Simulation summary

According to PBEsol, trigonal Al1 As4 B1 In2 [#156] has a density of 5.096 g/cm³, a mean distance to the nearest neighbour of 2.388 Å, a lattice constant a of 3.985 Å, a lattice constant c of 13.44 Å and a mean distance from the B site to its 4 nearest neighbours of 2.312 Å. According to PBE, tetragonal Ba2 Nb1 O6 Ti1 [#123] has a density of 6.258 g/cm³, a mean distance to the nearest neighbour of 2.194 Å, a lattice constant a of 4.079 Å, a lattice constant c of 8.155 Å and a mean distance from the Ba site to its 12 nearest neighbours of 2.885 Å. At the PBE level, rhombohedral Al1 In1 Se3 [#167] shows a density of 5.334 g/cm³, a mean distance to the nearest neighbour of 2.585 Å, a lattice constant a of 6.797 Å, a lattice constant c of 17.68 Å and a mean distance from the Se site to its 3 nearest neighbours of 2.586 Å. At the PBE+D3(BJ) level, trigonal Al2 S3 [#164] shows a density of 2.748 g/cm³, a mean distance to the nearest neighbour of 2.356 Å, a lattice constant a of 3.461 Å, a lattice constant c of 8.747 Å and a mean distance from the S site to its first shell of neighbours of 2.449 Å. Experimentally, Al2 S3 (wurtzite) has a density of 2550 kg/m³, or 2.55 g/cm³. According to PBEsol, c-Si has a density of 2.317 g/cm³, a mean distance to the nearest neighbour of 2.356 Å, a lattice constant a of 5.440 Å and a shortest distance from Si to another atom of 2.356 Å. As measured, it has a density of 2329 kg/m³ (diamond cubic, 298 K) and a = 5.431 Å (diamond, 298 K). At the PBEsol level, tetragonal Ga1 N2 Y1 [#123] shows a density of 6.236 g/cm³, a mean distance to the nearest neighbour of 2.305 Å, a lattice constant a of 3.284 Å, a lattice constant c of 4.609 Å and a mean distance from the Ga site to its 6 nearest neighbours of 2.316 Å. At the PBE+D3(BJ) level, NbMoS4 [P-6m2] shows a density of 4.895 g/cm³, a mean distance to the nearest neighbour of 2.431 Å, a lattice constant a of 3.224 Å, a lattice constant c of 11.95 Å and a mean distance from the Mo site to its 6 nearest neighbours of 2.414 Å. At the LDA level, SbAlPAs [R3m] shows a density of 4.085 g/cm³, a mean distance to the nearest neighbour of 2.456 Å, a lattice constant a of 3.863 Å, a lattice constant c of 24.03 Å and a mean distance from the Sb site to its 4 nearest neighbours of 2.856 Å. At the r²SCAN level, trigonal C3 Ge5 [#156] (12 GPa) shows a density of 6.579 g/cm³, a mean distance to the nearest neighbour of 2.032 Å, a shortest distance from Ge to its first shell of neighbours of 1.872 Å, a longest distance from Ge to its first shell of neighbours of 2.773 Å and a change in volume of -19.38 %. According to PBE, orthorhombic Cd2 Mg1 S4 Sn1 [#25] has a density of 3.524 g/cm³, a mean distance to the nearest neighbour of 2.532 Å, a lattice constant a of 4.147 Å, a lattice constant b of 9.382 Å, a lattice constant c of 6.009 Å and a mean distance from the S site to its first shell of neighbours of 2.593 Å. According to PBE, cubic Fe1 Sc1 Te3 [#221] has a density of 5.994 g/cm³, a mean distance to the nearest neighbour of 2.770 Å, a lattice constant a of 5.117 Å and a mean distance from the Sc site to its 12 nearest neighbours of 3.618 Å. At the PBEsol level, orthorhombic Ga2 Se4 Zn1 [#40] shows a density of 5.216 g/cm³, a mean distance to the nearest neighbour of 2.414 Å, a lattice constant a of 7.796 Å, a lattice constant b of 7.784 Å and a lattice constant c of 10.93 Å. Experimentally, Ga2 Se4 Zn1 (tetragonal) has a density of 5.215 g/cm³ (calculated from X-ray cell). According to r²SCAN, HfWN2 [P-6] has a density of 14.08 g/cm³, a mean distance to the nearest neighbour of 2.091 Å, a lattice constant a of 5.231 Å, a lattice constant c of 5.827 Å and a mean distance from the Hf site to its first shell of neighbours of 2.185 Å. At the PBEsol level, tetragonal Cl1 Mg1 P3 Zr2 [#123] shows a density of 3.974 g/cm³, a mean distance to the nearest neighbour of 2.587 Å, a lattice constant a of 3.684 Å, a lattice constant c of 10.32 Å and a mean distance from the P site to its first shell of neighbours of 2.619 Å. According to PBEsol, InGaAl2Se6 [Cm] has a density of 5.022 g/cm³, a mean distance to the nearest neighbour of 2.447 Å, a lattice constant a of 16.95 Å, a lattice constant b of 3.838 Å, a lattice constant c of 7.392 Å and a β of the conventional cell of 101.6 °. At the PBEsol level, trigonal Ge3 S2 Se1 [#164] shows a density of 5.038 g/cm³, a mean distance to the nearest neighbour of 2.694 Å, a lattice constant a of 3.831 Å, a lattice constant c of 9.361 Å and a mean distance from the Ge site to its 6 nearest neighbours of 2.707 Å. At the PBE level, L10 MnNi [#123] shows a density of 7.774 g/cm³, a mean distance to the nearest neighbour of 2.513 Å, a lattice constant a of 2.998 Å, a lattice constant c of 2.700 Å and a mean distance from the Ni site to its 12 nearest neighbours of 2.625 Å. Experimentally, it has a = 2.61, c = 3.49 Å (diffraction). At the PBEsol level, tetragonal Ga2 Lu1 Pt1 [#123] (remark: doubtful) shows a density of 12.19 g/cm³. At the rev-vdW-DF2 level, trigonal C2 Si2 Sn1 Zr1 [#156] shows a density of 5.306 g/cm³, a mean distance to the nearest neighbour of 2.109 Å, a lattice constant a of 3.140 Å, a lattice constant c of 10.63 Å and a mean distance from the Zr site to its first shell of neighbours of 2.848 Å. According to PBEsol, monoclinic As2 O7 Zn2 [#12] has a density of 4.981 g/cm³, a mean distance to the nearest neighbour of 1.768 Å, a lattice constant a of 6.465 Å, a lattice constant b of 8.589 Å, a lattice constant c of 4.824 Å and a β of the conventional cell of 102.2 °. At the PBEsol level, tetragonal Ge1 Ir1 Ni1 [#129] shows a density of 13.72 g/cm³, a mean distance to the nearest neighbour of 2.391 Å, a lattice constant a of 3.586 Å, a lattice constant c of 6.091 Å and a mean distance from the Ni site to its 12 nearest neighbours of 2.562 Å. At the rVV10 level, BAs [P63/mmc] shows a density of 3.773 g/cm³, a mean distance to the nearest neighbour of 1.961 Å, a lattice constant a of 3.397 Å, a lattice constant c of 7.553 Å and a mean distance from the As site to its 3 nearest neighbours of 1.961 Å. Measurements on BAs (zincblende, F-43m) find a density of 5.22 g/cm³ (300 K). According to PBEsol, tetragonal Be1 Cd3 O4 [#121] has a density of 6.471 g/cm³, a mean distance to the nearest neighbour of 1.867 Å, a lattice constant a of 4.767 Å, a lattice constant c of 9.264 Å and a mean distance from the Cd site to its 4 nearest neighbours of 2.200 Å. According to PBE, monoclinic Ge1 Si3 Zr4 [#10] has a density of 5.822 g/cm³, a mean distance to the nearest neighbour of 2.732 Å, a lattice constant a of 5.009 Å, a lattice constant b of 3.965 Å, a lattice constant c of 7.568 Å and a β of the conventional cell of 98.06 °.